{"compound": "In₄ZnP₄S", "space_group": "#160", "method": "sX-LDA", "calculated smallest valence-to-conduction band gap at the same k-point [eV]": 0.883}
{"compound": "PbHfO₃ (lead hafnate)", "space_group": "#160", "system": "-2.25% biaxial strain parallel to (0001)", "method": "WC", "calculated smallest valence-to-conduction band gap at the same k-point [eV]": 2.946, "experimental value": "unstrained PbHfO3 (perovskite, Pbam): band gap 3.4 eV (optical measurement)"}
{"compound": "CsCl₂", "space_group": "#139", "system": "[100] axis strained uniaxially by -0.5%", "method": "r2SCANh", "calculated smallest valence-to-conduction band gap at the same k-point [eV]": 3.292}
{"compound": "ZrHfPb₂O₆", "space_group": "#1", "system": "at a pressure of 6 GPa", "method": "HSE06", "calculated smallest valence-to-conduction band gap at the same k-point [eV]": 3.756}
{"compound": "NiCo₂Si₃P₆", "space_group": "#5", "system": "-2.4% biaxial strain parallel to (010)", "method": "HSE06", "remark": "doubtful", "calculated smallest valence-to-conduction band gap at the same k-point [eV]": 0.604}
{"compound": "SbS₂", "space_group": "#12", "method": "rVV10", "calculated smallest valence-to-conduction band gap at the same k-point [eV]": 1.147}
{"compound": "YScN₂", "space_group": "#25", "method": "HSE06", "calculated smallest valence-to-conduction band gap at the same k-point [eV]": 0.962}
{"compound": "2H delafossite CuYO₂", "method": "HSE06", "calculated smallest valence-to-conduction band gap at the same k-point [eV]": 4.100}
{"compound": "ScInAl2N4", "space_group": "P-4m2", "system": "-1.2% biaxial strain in the (100) plane", "method": "HSE06", "calculated smallest valence-to-conduction band gap at the same k-point [eV]": 3.218}
{"compound": "CsNa2LaI6", "space_group": "R3", "method": "DD-RSH-CAM", "calculated smallest valence-to-conduction band gap at the same k-point [eV]": 5.755}
{"compound": "Fr4ClBr3", "space_group": "Pm-3m", "method": "DD-r2SCANH", "calculated smallest valence-to-conduction band gap at the same k-point [eV]": 6.953}
{"compound": "SnHf₂SSe₅", "space_group": "#156", "system": "[11-20] axis strained uniaxially by +2.4%", "method": "RS-DDH", "calculated smallest valence-to-conduction band gap at the same k-point [eV]": 1.748}
{"compound": "In4AlAs4Sb", "space_group": "R3m", "system": "+1.5% shear strain between [1-100] and [11-20]", "method": "HISS", "calculated smallest valence-to-conduction band gap at the same k-point [eV]": 0.879, "E_strain [meV/atom]": 0.740, "shear stress component [GPa]": 0.564}
{"compound": "As₄Se₃Te₃", "space_group": "#8", "system": "-3% biaxial strain parallel to (100)", "method": "GLLB-SC", "calculated smallest valence-to-conduction band gap at the same k-point [eV]": 0.869}
{"compound": "CdSe", "space_group": "R3m", "system": "-3% uniaxial strain along [1-100]", "method": "HSE06", "calculated smallest valence-to-conduction band gap at the same k-point [eV]": 1.441, "E_strain [meV/atom]": 3.688, "uniaxial stress (+ tensile, − compressive) [GPa]": -1.317, "experimental value": "unstrained CdSe (P63mc): band gap 1.7 eV (bulk)"}
{"compound": "Mg₂CaSe₃", "space_group": "#71", "system": "keeping the CaMg₂S₃ lattice", "method": "GW (G0W0 from r2SCAN)", "calculated smallest valence-to-conduction band gap at the same k-point [eV]": 4.408}
{"compound": "BeKP", "space_group": "#187", "method": "MS2", "calculated smallest valence-to-conduction band gap at the same k-point [eV]": 1.812}
{"compound": "TiSSe", "space_group": "#31", "system": "keeping the SnSSe lattice", "method": "HSE06+D3(BJ)", "calculated smallest valence-to-conduction band gap at the same k-point [eV]": 1.182}
{"compound": "SnKFI₂", "space_group": "#11", "method": "vdW-DF2", "calculated smallest valence-to-conduction band gap at the same k-point [eV]": 2.396}
{"compound": "Sb₄S₅", "space_group": "#4", "method": "vdW-DF2", "calculated smallest valence-to-conduction band gap at the same k-point [eV]": 1.583}
{"compound": "GaInP₂", "space_group": "#156", "system": "at a pressure of 1 GPa", "method": "HSE06", "calculated smallest valence-to-conduction band gap at the same k-point [eV]": 1.522, "experimental value": "Ga0.5In0.5P (alloy, F-43m) at ambient pressure: band gap 1.9 eV (298 K, direct, disordered, lattice-matched to GaAs, spectroscopic ellipsometry)"}
{"compound": "Sn₃S₄Se₂", "space_group": "#156", "method": "PBEsol+SOC", "calculated smallest valence-to-conduction band gap at the same k-point [eV]": 1.103}
{"compound": "Cu₂BaSrAs₂", "space_group": "#164", "method": "HSE06", "remark": "doubtful", "calculated smallest valence-to-conduction band gap at the same k-point [eV]": 0.877}
{"compound": "Al₄P₃As", "space_group": "#38", "method": "HSE06", "calculated smallest valence-to-conduction band gap at the same k-point [eV]": 2.160}